| Compound | Symmetry | System | Functional | Result | observed |
|---|---|---|---|---|---|
| AlTi3 | P6_3/mmc, no. 194 | - | r²SCAN | V/N 16.6 Å3/atom | volume 16.72 Å³/atom (300 K, diffraction) |
| Cu(HSeO3)2·2H2O | P2_1/c, no. 14 | - | r²SCAN+rVV10 | specific heat capacity at constant volume cV (T = 298 K) 0.696 kJ/(kg K) | - |
| BaP3 | C2/m, no. 12 | - | r²SCAN+rVV10 | mean Ba on-site force constant 65 N/m; mean P on-site force constant 167 N/m | - |
| CsCl-type CsI | Pm-3m | at 300 K | r²SCAN+rVV10 | cubic anharmonic force as a percentage of the harmonic force at classical thermal displacements 29; percentage contribution of four-phonon processes to the scattering of heat-carrying phonons 38; percentage contribution of tunneling to thermal conductivity 3 | - |
| CaCu2O4 | Pmna, no. 53 | - | r²SCAN | energy above the convex hull 47 meV/atom; cohesion energy 4.49 eV per atom; density 4.51 g/cc | - |
| Ca5YZn6 | Cmmm | - | r²SCAN | electron–phonon coupling constant λ 0.45; proportion of the total e-ph coupling strength λ carried by the three lowest-lying branches 20 %; superconducting Tc 0.44 K; superconducting Tc from anisotropic theory 0.49 K; Tc (McMillan) 0.51 K; Allen–Dynes Tc 0.52 K | - |
| NbO2 | P21/c | at 600 K | r²SCAN | κL,a 4.5 W/(m·K); κ_lat (b axis) 4.1 W/(m·K); κ_lat (c axis) 4.5 W/(m·K) | - |
| Mg14NiO16Zn | Pmmm, no. 47 | - | r²SCAN+U | relative change in cell parameter a (%) for a relative volume change of 1% 0.33; relative change in lattice constant b (%) for a volume expansion of 1% 0.33; percent expansion of the c axis for 1% volume expansion 0.34 | - |
| B4O8Te | C2/c, no. 15 | temperature: 600 K | r²SCAN | cubic anharmonic force as a percentage of the harmonic force at classical thermal displacements 14; percentage contribution of four-phonon processes to the scattering of heat-carrying phonons 9; percentage contribution of tunneling to thermal conductivity 18 | - |
| AsS2 | P21 | electrons | HSE06+SOC | thermopower S with 1e+18 carriers/cm³ at 300 K -485 μV/K; thermopower S with 1e+19 carriers/cm³ at 300 K -291 μV/K; thermopower S with 1e+20 carriers/cm³ at 300 K -127 μV/K; thermopower S with 1e+21 carriers/cm³ at 300 K -36 μV/K | - |
| NbS2Br2 | P-1 | at 600 K | r²SCAN+rVV10 | phonon thermal conductivity in the a direction inside one 100 nm grain 2.8 W/(m·K); lattice thermal conductivity along the b axis within a single 100 nm grain 2.8 W/(m·K); lattice thermal conductivity along the c axis within a single 100 nm grain 0.75 W/(m·K) | - |
| AlLa3MgO8Sr | Amm2, no. 38 | - | r²SCAN | εs 33.8 | - |